Simulation summary

orthorhombic Sn2HfGeO8 (space group Cmm2, orthorhombic) | PBE | volume per atom 11.9 A^3/atom
monoclinic AlGa7P6Sb2 (space group Pm, monoclinic), ε_biax = -3% in the (001) plane | GFN1-xTB (tight binding) | volume per atom 22.8 A^3/atom
CLYC (caesium lithium yttrium chloride) | LDA | volume per atom 26.0 A^3/atom; vs lab value: volume = 28.82 Å³/atom (diffraction)
La3Pt3As4 (space group I-43d) | r2SCAN | volume per atom 22.6 A^3/atom